First-principles data

We ran DFT-HSE06 on tetragonal SrPb$_{2}$SnTe$_{4}$ (P4/mmm, #123) and found that its a is 4.613 Å, its c-axis lattice parameter is 13.09 Å, its crystal density is 6.745 g/cc, its mean nearest-neighbour distance is 3.217 Å and its average distance between Sr and its 6 nearest neighbours is 3.296 Å. When a 2D sheet of rhombohedral sodium hexachlorozirconate (R$\bar{3}$, #148) (layer count 4) is calculated with HSE06+D3(BJ), the CBM depth below vacuum is 3.9 eV. When tetragonal barium thioaluminate (100) (P4/nbm, #125) (d$_{slab}$ = 11.5 Å) is calculated with rev-vdW-DF2 (remark: doubtful: it includes the strain energy of another functional's geometry), the E$_{surf}$ is 0.4 J m-2. We ran DFT-r2SCAN on Al2InGaTeSeS2 (Pm) and found that its shear modulus (VRH average) is 13.88 GPa, its VRH Young's modulus is 36.61 GPa, its maximum phonon frequency at Γ (simulation cell) is 408.5 cm⁻¹, its Poisson's ratio from the Hill-averaged bulk and shear moduli is 0.319, its polycrystalline longitudinal sound velocity is 3.692 km s⁻¹ and its speed of sound (shear waves, polycrystal) is 1.904 km s⁻¹. When silver replacing indium in tetragonal Zr$_{3}$Pd$_{2}$In (P4/mmm, #123) (1 in every 4 substituted) is calculated with r2SCAN+SOC, the average DOS within approximately ±0.4 eV of the Fermi level is 0.930 states/eV per atom. When monoclinic Sb$_{6}$S$_{4}$Se$_{2}$Te$_{3}$ (Cm, #8) is calculated with HSE06+D3(BJ) (remark: doubtful: it includes the strain energy of another functional's geometry), the ΔE$_{f}$ is -0.2 eV atom⁻¹. We ran DFT (LDA) on a neutral vacant selenium site in hexagonal W$_{2}$SeTe$_{3}$ (P$\bar{6}$m2, #187) (calculated in a cell of 48 atoms) and found that its calculated energy gap between occupied and unoccupied states is 0.082 eV. When orthorhombic Ca$_{2}$Au$_{3}$Al$_{4}$Si$_{2}$ (110) (Cmmm, #65) (d$_{slab}$ = 12.2 Å) is calculated with DFT-PBEsol, the E$_{surf}$ is 1.2 J m-2. We ran HISS on tetragonal CaV$_{2}$Ga$_{4}$ (I4/mmm, #139) and found that its average DOS within approximately ±0.2 eV of the Fermi level is 0.291 states/eV per atom. We ran DFT-HSE06 on a neutral mercury antisite on the selenium site (next to 3 Cd and 1 Hg) in triclinic PbCd$_{2}$Hg$_{2}$Se$_{5}$ (P1, #1) (calculated in a cell of 30 atoms) and found that its calculated largest spacing between adjacent energy levels near the Fermi level is 1.371 eV and its calculated energy gap between occupied and unoccupied states is 1.371 eV. We ran DFT-r2SCAN on monoclinic VGe$_{2}$O$_{6}$ (001) (C2/c, #15) (d$_{slab}$ = 7.8 Å) and found that its average DOS within approximately ±0.2 eV of the Fermi level is 0.238 states/eV per atom, its spin polarization around the Fermi energy is 100 % and its largest local spin magnetic moment μ$_{spin}$ is 1.576 μ_B. When bromine replacing lithium (site 2 of 2) in hexagonal lithium peroxide (1 in every 16 substituted) is calculated with DFT-HSE06, the calculated largest spacing between adjacent energy levels near the Fermi level is 3.500 eV and the calculated energy gap between occupied and unoccupied states is 3.500 eV. When undoped LiO (P63/mmc) is measured, the optical gap is 3.0 eV (powder, 295 K, UV/Vis diffuse reflectance).